Calculated properties

Calculations on B8 barium oxide ((101̄0) in-plane biaxial strain of +1%) with DFT (r2SCAN) yield an atomic volume of 20.8 Å^3/atom.
Calculations on Cu2Sb-type MnAlGe [P4/nmm] (-1% biaxial strain in the (110) plane) with rev-vdW-DF2 yield an atomic volume of 14.6 Å^3/atom. In the lab, unstrained MnAlGe (P4/nmm) shows a volume of 15.15 Å³/atom (diffraction).